According to DFT-r2SCAN, rock-salt AsLa has a polycrystalline shear modulus in the Voigt-Reuss-Hill approximation of 43.85 GPa, a modulus of elasticity (Hill average) of 108.8 GPa, a C11 of 158.3 GPa, a C12 of 25.62 GPa and a C44 of 33.03 GPa.
At the DFT-PBE level, berlinite AlO4P (-1% (0001) biaxial strain) shows a lattice parameter along the a axis of 5.005 Å, a cell parameter along the c axis of 11.21 Å, a theoretical density of 2.497 g/cm^3, an average nearest-neighbor distance ⟨dNN⟩ of 1.585 Å, a shortest P–X distance (X in the first shell) of 1.549 Å and a d_max from P to its first coordination shell of 1.550 Å. In experiments on unstrained AlO4P (berlinite (trigonal), P3121), a = 4.943 Å. In experiments on unstrained AlO4P (berlinite (α-quartz type), P3121), the density is 2.618 g/cm³ (298 K, X-ray diffraction).
At the TPSS level, BeHg2 (Amm2) (same cell size and shape as BeZn2) shows a density of states within about 0.2 eV of the Fermi energy of 0.189 states/eV per atom.
According to B3LYP, HO2Sc (Pmn21) has a calculated smallest valence-to-conduction band gap at the same k-point of 6.597 eV.
At the GW (G₀W₀@LDA) level, N2SiZn (P3m1) (+0.5% axial strain in the [0001] direction) shows a calculated band gap Eg of 2.01 eV.
At the DFT-PBE level, Mg10Ni3Pd (P63/mmc) shows a formation energy of -0.20 eV/atom.
According to MACE-MPA-0 (machine-learned potential), S2Zr (P42/nmc) (remark: doubtful: it includes the strain energy of another functional's geometry) has a formation energy of -1.29 eV/atom. In experiments on S2Zr (hexagonal, P-3m1), the formation enthalpy is -577.4 kJ/mol (298 K).
According to DFT-PBEsol, an isolated sheet of BrTl has a calculated band gap Eg of 2.82 eV.
At the DFT-PBEsol level, CsO2Y (P63/mmc) (under 4.5 GPa pressure) shows a lattice parameter along the a axis of 3.454 Å, a cell parameter along the c axis of 13.23 Å, a theoretical density of 6.165 g/cm^3, an average nearest-neighbor distance ⟨dNN⟩ of 2.454 Å, a shortest Cs–X distance (X in the first shell) of 2.966 Å and a d_max from Cs to its first coordination shell of 2.966 Å.
According to DFT-r2SCAN, Al3InO6 (R-3) has an elastic-constant Debye temperature TD of 748.0 K.
At the DFT-PBEsol level, eta-AuSn4 (Ccce) (-2.25% biaxial strain in the (001) plane) (remark: doubtful) shows an elastic strain energy of 9.460 meV per atom.
At the DFT (LDA) level, Cd2SSe (P3m1) (+1.5% axial strain in the [0001] direction) (remark: without LO-TO splitting) shows a top zone-centre optical mode of 271 cm⁻¹.
At the PBE+U level, Nb2O8VW (C2/m) (remark: not the ground state) shows a total magnetic moment per atom of 0.15 μB per atom.
According to DFT-r2SCAN, KNbO6SrZr (F-43m) has a CBM effective mass of 0.51 m_0.
According to PW91, Sr2MnPtO6 (P4/mmm) has a density of states within about 0.2 eV of the Fermi energy of 0.555 states/eV per atom and a DOS spin polarization near EF of 16.66 %.
According to DFT-PBE, andalusite (Al2O5Si) (-1.5% (001) biaxial strain) has a lattice parameter along the a axis of 7.759 Å, a length of lattice vector b of 7.861 Å, a cell parameter along the c axis of 5.663 Å, a theoretical density of 3.116 g/cm^3, an average nearest-neighbor distance ⟨dNN⟩ of 1.709 Å and a shortest O–X distance (X in the first shell) of 1.629 Å. In experiments on Al2O5Si (Pnnm), a = 7.799, b = 7.905, c = 5.559 Å (295 K, diffraction, on the paper's own axes). In experiments on unstrained Al2O5Si (andalusite, Pnnm), the density is 3.145 g/cm³ (natural chiastolite, crystal density).
According to DFT-r2SCAN, BaO6PbZr2 (P4/mmm) (-1% axial strain in the [100] direction) has a calculated smallest valence-to-conduction band gap at the same k-point of 3.895 eV.
At the DFT (LDA) level, Nb2Si3C3Sn2 (P3m1) (on the lattice of Ge2Si3C3Sn2) shows a density of states within about 0.2 eV of the Fermi energy of 0.810 states/eV per atom.
At the rev-vdW-DF2 level, Pt2SSe3 (P3m1) shows a calculated band gap Eg of 0.00 eV.
According to DFT (LDA), MnSbSe2I (C2/m) (spins alternating (001) planes) has a largest local magnetic moment (spin contribution) of 4.259 μ_B and a total energy relative to the ferromagnetically initialized calculation of -82.75 meV per Mn atom.
At the DFT-PBEsol level, Hf2ZrNbN4 (Cmmm) (-4.5% uniaxial strain along [001]) shows a mean atomic volume of 11.0 Å3/atom.
According to PET-OMAD-S+D3(BJ) (machine-learned potential), BaHf2O6Sr (Fm-3m) has a ΔE relative to the P4/mmm ordered structure (33% unlike pairs) of 3.522 meV per atom.
According to DFT (LDA), AsGa2P (P3m1) has a polycrystalline shear wave velocity of 3.216 km/s and an elastic-constant Debye temperature TD of 386.5 K.
According to r2SCAN+rVV10, an isolated sheet of Ge3S2Se4 (remark: doubtful) has an ionization energy of 5.68 eV.
According to DFT-PBE, Ga3InO6 (Cm) (under 2.5 GPa pressure) has a d_max from In to its first coordination shell of 2.205 Å and a relative volume change of -1.708 %.
At the LDA (VWN) level, I2Ni2OS (Pmm2) (applied [010]–[001] shear of +3.6%) shows a density of states within about 0.2 eV of the Fermi energy of 0.546 states/eV per atom.
According to DFT-PBE, Mg3S5Zn2 (I4/mmm) (under 20 GPa pressure) has a lattice parameter along the a axis of 3.454 Å, a cell parameter along the c axis of 24.42 Å, a theoretical density of 4.149 g/cm^3, an average nearest-neighbor distance ⟨dNN⟩ of 2.421 Å and a mean bond length between the S site and its 6 nearest neighbours of 2.442 Å.
At the SevenNet-l3i5+D3(BJ) (machine-learned potential) level, BCT-OZn shows a mean atomic volume of 12.7 Å3/atom. When OZn (P63mc) is measured, the volume is 11.80 Å³/atom (diffraction).
At the r2SCAN+D3(BJ) level, an isolated sheet of CdSe2Sn shows a hole effective mass (harmonic mean over directions) of 0.671 m_0.
According to PBE+D3(BJ), Pt2SnTe6 (P-3m1) (-2.4% axial strain in the [0001] direction) has a mean atomic volume of 25.7 Å3/atom.
At the DFT-PBEsol level, Ti7V (P-6m2) (under biaxial strain of +2% in the (0001) plane, other dimensions fixed) shows a density of states within about 0.2 eV of the Fermi energy of 1.396 states/eV per atom and an average of the two in-plane principal stresses (tension taken as positive) of 5.027 GPa.
At the r2SCAN+rVV10 level, zinc-blende GeSi shows a mean atomic volume of 21.2 Å3/atom.